Computed values

Compound & Space group & System & experiment & Theory & Calculated E$_{gap}$ [eV] \\
\hline
SnO2 & P6222 & - & SnO2 (phase not stated): band gap 3.6 eV (bulk, approximate) & HSE06 & 3.66 \\
Pb$_{2}$ZrSnO$_{6}$ & No. 25 & +1% biaxial strain in the (001) plane & - & HSE06@PBE & 3.42 \\
Ge$_{4}$Te$_{3}$S & - & freestanding sheet, +2.4% biaxial strain in its plane & - & PBE0@PBE & 2.14 \\
orthorhombic BaTiO$_{3}$ & - & - & BaTiO3 (P4mm): band gap 3.3 eV (n-type) & PBE0 & 4.25 \\
IrPd$_{3}$Si$_{4}$ & No. 6 & at 8 GPa & - & PBE & 0.00 \\
RbKS$_{3}$ & No. 36 & +3% uniaxial strain along [001], other dimensions held & - & GLLB-SC & 2.85 \\
CsCl-type RbBr & No. 221 & - & RbBr (Fm-3m): band gap 7.7 eV (single crystal) & GW (G0W0 from PBE) & 6.49 \\
Pb$_{2}$ZnS$_{2}$Se & No. 164 & - & - & WC & 0.00 \\
Cd$_{2}$HgTe$_{3}$ & No. 156 & - & - & PBE0 & 1.39 \\
α-cristobalite GeO$_{2}$ & No. 92 & - & GeO2 (rutile, P42/mnm): band gap 4.68 eV & PBEsol & 3.38 \\
Hf$_{2}$ZrTiO$_{8}$ & No. 21 & +4.5% biaxial strain in the (001) plane, other dimensions held & - & rev-vdW-DF2 & 2.77 \\
Cs2PbSnI6 & P4/m & - & CsPb0.5Sn0.5I3 (alloy, Pnma): band gap 1.34 eV (film, optical absorption) & PBE0@PBE & 1.93 \\
Ga$_{4}$Se$_{3}$S & No. 156 & - & - & GW (G0W0 from PBE) & 1.81 \\
GaAl$_{3}$N$_{4}$ & No. 6 & Pm order with 42% unlike pairs & GaAl3N4 (alloy, P63mc): band gap 5.2 eV (film, doped, 295 K, photoluminescence) & HSE06@PBE & 4.90 \\
Ni$_{4}$MnFe$_{3}$ & No. 139 & - & - & PBEsol & 0.00 \\
WMoO$_{6}$ & No. 65 & - & - & HSE06 & 1.20 \\